First-principles data

AgIn5 (space group Cmmm), +1.6% biaxial strain in the (100) plane by DFT (PBEsol) → atomic volume 24 A^3/atom
Pb5 S2 Se1 Te2 (space group R3̄m) by DFT (PBEsol) → atomic volume 29 A^3/atom
Ni2 Sc1 (space group Fd3̄m), at 5 GPa by AM05 → atomic volume 13 A^3/atom [lab value: Ni2 Sc1 (Fd-3m) at ambient pressure: volume 13.84 Å³/atom (diffraction)]
K2ScRuO6 (space group Fm-3m) by DFT (PBEsol) → atomic volume 12 A^3/atom
Ag3 Au1 S2 (space group R32) by DFT (PBEsol) → atomic volume 23 A^3/atom [lab value: Ag3 Au1 S2 (P4132): volume 19.13 Å³/atom (diffraction)]
N (space group Immm), at 6 GPa by HSE06+D3 → atomic volume 14 A^3/atom
Au1 Ba1 Ga1 Zn2 (space group I4mm) by PET-OMat-S (machine-learned potential) → atomic volume 23 A^3/atom
Ba1 Li1 Pt1 (space group P4/nmm) by PET-MAD-S 1.6 (machine-learned potential) → atomic volume 25 A^3/atom
Zr2W2N3 (space group C2/m), +0.8% uniaxial strain along [100] by PET-OMat-S (machine-learned potential) → atomic volume 13 A^3/atom
Fe6Co2Pt3Ni (space group Amm2), +2.25% biaxial strain in the (100) plane by EAM (force field) → atomic volume 12 A^3/atom
Hf2CrSi6 (space group C222) by BEEF-vdW → atomic volume 15 A^3/atom
Ta4Ga3Al (space group Pmm2), +1% uniaxial strain along [001] by DFT (PBEsol) → atomic volume 16 A^3/atom
ZnFe3S4 (space group P-43m) by WC (remark: not the ground state; doubtful) → atomic volume 15 A^3/atom
Na2HCl (space group P4/mmm) by r2SCAN meta-GGA → atomic volume 19 A^3/atom
wolframite-type MgWO₄ (space group P2/c) by TM → atomic volume 11 A^3/atom [lab value: volume 11.00 Å³/atom (diffraction)]
CoAu2CuSn4 (space group P3m1) by PET-OMat-S (machine-learned potential) → atomic volume 21 A^3/atom
WSi4C5 (space group R3m) by DFT (PBEsol) → atomic volume 11 A^3/atom
BaAgPbGa2 (space group Imm2) by SevenNet-l3i5 (machine-learned potential) → atomic volume 27 A^3/atom
Nb2TaVPb4Sb4 (space group I4mm) by r2SCAN meta-GGA → atomic volume 23 A^3/atom
Cd1 Cs1 Lu1 S3 (space group Cmcm) by DFT (PBEsol) → atomic volume 27 A^3/atom
Ga4 In2 S5 Se1 (space group Cm) by r2SCAN+D3(BJ) → atomic volume 24 A^3/atom
Co3 Fe3 Ni5 Pd1 (space group Pmm2) by DFT (PBEsol) → atomic volume 11 A^3/atom
Co2 Cu1 Ni1 (space group P2₁/m), -1.5% uniaxial strain along [100] by EAM (force field) → atomic volume 11 A^3/atom
As2 Cs1 Na5 (space group Immm) by r2SCAN0 → atomic volume 33 A^3/atom